Simulation summary

* AcFrS4Si (P212121): HSEsol computed band gap 4.0 eV
* cubic perovskite cesium strontium chloride, non-spin-polarized: DFT (r2SCAN) computed band gap 5.8 eV
* monoclinic lithium metatitanate: GW (G₀W₀@r2SCAN) computed band gap 5.3 eV
* rock-salt strontium monotelluride (Fm-3m): DD-RSH-CAM with spin-orbit coupling computed band gap 2.6 eV; vs observed: smallest direct gap 3.6 eV (optical spectroscopy)
* Br6CuK2Mn (P21/c): r2SCAN+U+rVV10 computed band gap 0.1 eV
* PS3Tl (Immm): r2SCAN+rVV10 computed band gap 1.9 eV
* BaLu2PdO5 (P4/mbm): hybrid DFT (HSE06) computed band gap 3.7 eV
* Pu4Ru3Hg2 (P-3m1): DFT-PBE computed band gap 0.0 eV
* RbAuSe2 (P4/mbm): hybrid DFT (HSE06) computed band gap 1.8 eV
* ordered Ga0.5Al0.5As (P-4m2): hybrid DFT (HSE06) computed band gap 2.0 eV
* Cl8S3Se3Ti5 (P3): hybrid DFT (HSE06) computed band gap 0.5 eV
* copper(I) orthovanadate (I-42m): hybrid DFT (HSE06) computed band gap 1.8 eV; vs observed: optical gap 1.17 eV (roughly, at an unstated temperature, by diffuse reflectance, on a powder)
* CaMg5As4 (P-3m1): hybrid DFT (HSE06) computed band gap 1.7 eV
* BaI3Rb (R-3): hybrid DFT (HSE06) computed band gap 5.1 eV
* CsSb2Sn3V3 (P3m1): DFT-PBEsol computed band gap 0.0 eV
* LuAsO4 (I41/amd): hybrid DFT (HSE06) computed band gap 6.0 eV